With r²SCAN, we obtain for 2H-cuprous aluminate (space group P6₃/mmc) (under 8 GPa pressure) (remark: without LO-TO splitting) a highest Γ-point phonon frequency of 899 cm⁻¹. When CuAlO2 (rhombohedral delafossite, R-3m) at ambient pressure is measured, the highest zone-centre phonon is 767.2 cm⁻¹ (Raman spectroscopy).
Calculations on hexagonal MgAgBi (space group P6₃mc) with mBEEF yield a volume of 24.2 Å³/atom.